First-principles data

Compound & Space group & Case & Theory & Remark & Result & experimental value \\
\hline
In3PAsSb & Cm & neutral vacant In site (Va_In) (next to 2 As, 1 P and 1 Sb), 36-atom supercell, referenced to the pure elements & GGA-PBEsol & doubtful & formation energy 2.87 eV & - \\
ordered W0.5Mo0.5S2 & Pmmn & sheet, 1L & r2SCAN+rVV10 & doubtful: it includes the strain energy of another functional's geometry & formation energy -0.95 eV per atom & - \\
ThRhGa & P31m & neutral antisite Ga on the Rh sublattice (Ga_Rh) (next to 3 Ga and 6 Th), 27-atom supercell, referenced to the pure elements & SevenNet-0 (machine-learned potential) & - & formation energy 0.91 eV & - \\
BiSeI & Pnma & - & rev-vdW-DF2 & - & electron effective mass 0.27 electron masses & - \\
AgGaO2 & I-42d & - & MACE-MPA-0 (machine-learned potential) & - & shear modulus (Hill average) 13.17 GPa; Young's modulus (Hill average) 37.67 GPa; elastic constant C11 110.9 GPa; elastic constant C12 102.5 GPa; elastic constant C13 77.54 GPa; elastic constant C33 95.59 GPa & - \\
Nb4CoSi & P4/mcc & (101) surface, 7.7 Å film & PET-OMAD-S (machine-learned potential) & - & surface energy 2.43 J/m² & - \\
rutile SnO2 & P42/mnm & (100) surface, 9.5 Å film & PW91 & - & calculated smallest direct gap 1.697 eV & bulk SnO2 (P42/mnm): band gap 3.6 eV (300 K, optical) \\
ordered Mg0.5Zn0.5O & Cm & substitutional La on the Mg site (La_Mg), -2% (10-10) biaxial strain ({211} of the parent cubic lattice), 11.1% La-doped & GGA-PBE & - & lattice constant a 5.965 Å; lattice constant b 3.205 Å; lattice constant c 5.640 Å; mean distance from the doped site to its 4 nearest neighbours 2.261 Å; change in volume per atom 3.255 % & - \\
TiWV2Ge8 & C222 & - & GGA-PBE & - & calculated band gap 0.00 eV & - \\
Te-I & - & substitutional Sb dopant (Sb_Te), 5.56% Sb-doped & PBE+D3(BJ) & - & calculated gap between filled and empty levels 0.000 eV & - \\
LaPd2Sb2 & P4/nmm & (100) slab, film thickness 7.0 Å & GGA-PBE & doubtful: the average over energy may be far from the value at the Fermi level itself, and can even change the other way & density of states within about 0.2 eV of the Fermi level 0.558 states/eV per atom & - \\
ordered HfSe0.25S0.75Te & - & sheet & WC & doubtful: it includes the strain energy of another functional's geometry & formation energy -1.15 eV per atom & - \\
1T-PtSe2 & - & sheet, 5L & PBE+D3(BJ) & - & cleavage energy 0.72 J/m² & - \\
Mo8MnCoPt2Ni4 & I4/mmm & - & PBE+rVV10L & - & density of states within about 0.4 eV of the Fermi level 0.780 states/eV per atom; spin polarisation near the Fermi level 5.15 %; largest spin moment on one atom 1.037 μB & - \\
ordered Al0.5Ga0.5I3O9 & P3 & - & SevenNet-l3i5 (machine-learned potential) & - & transverse speed of sound in a polycrystal 1.823 km/s; elastic Debye temperature 243.8 K & - \\
ZrTi3O8 & C222 & Ta substituting for Ti (site 1 of 2), 1 in 9 & LDA & - & calculated widest gap near the Fermi level 2.310 eV; calculated gap between filled and empty levels 0.000 eV & - \\